Computed values

formula	system	theory	result	measured
MoSSe	sheet, +4.8% biaxial strain in its plane	revPBE	computed energy gap 0.64 eV	-
orthorhombic germanium monosulfide	-	optB88-vdW	V/N 22.1 Å^3/atom	volume = 20.48 Å³/atom (diffraction)